DFT results

Task: estimate the DFT (r2SCAN) result for a Sc substitutional on Ca in Al<sub>2</sub>CaBa<sub>2</sub>P<sub>4</sub> (space group P-1, triclinic) (on 1 of 4 sublattice sites).
Answer: a-axis length 4.049 Å, b-axis length 7.555 Å, unit-cell parameter c 7.956 Å, average nearest-neighbor distance at the 10-coordinate dopant site 3.025 Å and atomic volume change ΔΩ/Ω<sub>0</sub> -1.917 %

Q: What does HISS give for an As substitutional on S (site 3 of 4) in Ca<sub>2</sub>GeS<sub>4</sub> (space group P2<sub>1</sub>, monoclinic) (on 1 of 16 sublattice sites)?
A: The theoretical largest eigenvalue gap in the neighborhood of the Fermi level is 1.890 eV, the theoretical gap between the highest occupied and lowest unoccupied levels is 1.890 eV, the cell spin magnetic moment is 1 μB and the largest local spin magnetic moment μ<sub>spin</sub> is 0.401 μB.

Q: What does PBEsol+SOC give for an Al<sub>2</sub>Au<sub>2</sub>U(110) slab (space group Cmme, orthorhombic) (film thickness 4.3 Å) (remark: not the ground state)?
A: The surface energy σ is 1.4 J m-2.

Q: What does hybrid DFT (HSE06) give for a neutral Mn vacancy in AgMnO2 (space group C2/m) (36-atom cell) (remark: not the ground state)?
A: The theoretical largest eigenvalue gap in the neighborhood of the Fermi level is 0.899 eV, the theoretical gap between the highest occupied and lowest unoccupied levels is 0.000 eV, the cell spin magnetic moment is 29 μB and the largest local spin magnetic moment μ<sub>spin</sub> is 3.820 μB.
When undoped AgMnO2 (C2/m) is measured, the band gap is 1.43 eV (powder, indirect optical transition).

Task: estimate the DFT (r2SCAN) result for Al<sub>5</sub>Ni<sub>3</sub>Pt<sub>2</sub> (space group P2/m, monoclinic).
Answer: D(E) averaged from about 0.2 eV below to about 0.2 eV above E<sub>F</sub> 0.340 states/eV per atom

Q: What does SevenNet-0+D3(BJ) (machine-learned potential) give for Cd<sub>2</sub>Cs<sub>2</sub>OSe<sub>2</sub> (space group C2/m, monoclinic)?
A: The arithmetic mean of the Voigt and Reuss shear moduli is 11.79 GPa, the E<sub>Hill</sub> is 30.48 GPa, the Poisson's ratio from the Hill-averaged bulk and shear moduli is 0.293, the longitudinal sound speed in the polycrystalline material is 2.747 km/s, the isotropic aggregate V<sub>S</sub> is 1.487 km/s and the Debye temperature (elastic) is 159.8 K.

Q: What does SevenNet-l3i5 (machine-learned potential) give for a Zn<sub>12</sub>CoMg(110) slab (space group C2/m, monoclinic) (film thickness 11.7 Å)?
A: The surface energy σ is 0.8 J m-2.

Q: What does hybrid DFT (HSE06) give for MoNb<sub>2</sub>Ti (space group Fm-3m, cubic)?
A: The D(E) averaged from about 0.2 eV below to about 0.2 eV above E<sub>F</sub> is 1.280 states/eV per atom and the mean Fermi velocity ⟨v<sub>F</sub>⟩ is 5.056 10⁵ m/s.

Task: estimate the DFT-LDA result for a neutral Mg vacancy in MgCd2HgTe4 (space group Amm2) (32-atom cell, from the pure elements) (remark: doubtful: it includes the strain energy of another functional's geometry).
Answer: E<sub>f</sub> 3.6 eV

Task: estimate the TM result for a neutral vacancy on the C sublattice (site 1 of 2) in Ga<sub>2</sub>Hf<sub>5</sub>C<sub>3</sub> (space group C2/m, monoclinic) (30-atom supercell).
Answer: D(E) averaged from about 0.4 eV below to about 0.4 eV above E<sub>F</sub> 0.341 states/eV per atom

Q: What does SevenNet-l3i5 (machine-learned potential) give for Ni<sub>3</sub>CuIrTa (space group R3m, rhombohedral)?
A: The isotropic aggregate V<sub>S</sub> is 2.137 km/s and the Debye temperature (elastic) is 309.8 K.

Q: What does HISS give for a chalcopyrite CuBSe<sub>2</sub>(110) slab (film thickness 9.3 Å)?
A: The EA is 3.6 eV.